PBEsol run on In2Ga2S5Se [C2] finished: atomic volume = 20.5 Å³/atom
PET-OMat-S (machine-learned potential) run on Pt3Al5 [C2/m] finished: atomic volume = 15.4 Å³/atom
PBE0 run on Zn2SnTe4 [I-42m] finished: atomic volume = 32.5 Å³/atom
PBEsol run on Ag2ScAlO4 [R-3m] finished: atomic volume = 12.3 Å³/atom
SevenNet-l3i5 (machine-learned potential) run on La2ScSn2 [Immm] finished: atomic volume = 31.2 Å³/atom
PBEsol+D3(BJ) run on C3H12GaN [R3m] finished: atomic volume = 8.7 Å³/atom; vs measured: volume = 9.78 Å³/atom (150 K, diffraction)
PET-MAD-S 1.6 (machine-learned potential) run on Ga4Si2TeSe [I-4], at 2 GPa finished: atomic volume = 23.6 Å³/atom
MACE-MPA-0 (machine-learned potential) run on MgZrF6 (magnesium fluorozirconate) [P4/mmm], P4/mmm-type order, 33% pairs of dissimilar atoms finished: atomic volume = 17.5 Å³/atom
PET-OMat-S (machine-learned potential) run on Ti2Mn2Ni2GaAl [P-4m2] finished: atomic volume = 12.6 Å³/atom
r2SCAN run on Rh4AuMg3 [Cmmm] finished: atomic volume = 14.9 Å³/atom
r2SCAN run on Cu2SnP2 [P-3m1] finished: atomic volume = 16.8 Å³/atom
r²SCAN+D3(BJ) run on In3Se2S [P3m1], P = 3 GPa finished: atomic volume = 26.2 Å³/atom
SevenNet-l3i5 (machine-learned potential) run on Ti4AuIn3 [P4/mmm] finished: atomic volume = 18.8 Å³/atom
MACE-MPA-0+D3(BJ) (machine-learned potential) run on Sr2LuFeO6 [Fm-3m] finished: atomic volume = 13.0 Å³/atom
HSE06 run on VPd6In [P4/mmm], P = 10 GPa finished: atomic volume = 14.5 Å³/atom
r2SCAN run on BiInSb2Te6 [Imm2] finished: atomic volume = 32.4 Å³/atom